Computed values

compound	symmetry	theory	atomic volume [Å³ per atom]	experiment
tetragonal Sr2AuTaO6	No. 87	r2SCAN	13.7	-
monoclinic Ga2O(SO4)F2	No. 9	r2SCAN	11.3	-
LiNdS2	R-3m	r2SCAN	22.2	-
orthorhombic Rb2PdS2	No. 71	r2SCAN+rVV10	25.9	-
trigonal PdPt2S6	No. 162	r2SCAN+rVV10	18.5	-
cubic NaSr2ReH6	No. 225	r2SCAN	12.1	-
orthorhombic CoMnF8	No. 44	r2SCAN+U	11.2	-
Cs2KMnF6	I4/mmm	r2SCAN	18.4	-
YAlO3	R-3c	r2SCAN	10.1	YAlO3 (P63/mmc): volume = 12.34 Å³/atom (diffraction)
cubic perovskite CsGeBr3	-	r2SCAN+rVV10	33.1	-
monoclinic Mn2F7	No. 5	r2SCAN+U	11.8	-
orthorhombic RbMnTi2O6	No. 71	r2SCAN	14.0	-
monoclinic PbTaO4	No. 5	r2SCAN+rVV10	13.8	-
tetragonal Ti2H3	No. 134	PBE	8.3	-
monoclinic FeTi2O4	No. 15	r2SCAN+U	11.4	-
monoclinic Sb3O4Cl	No. 13	PBE	19.2	-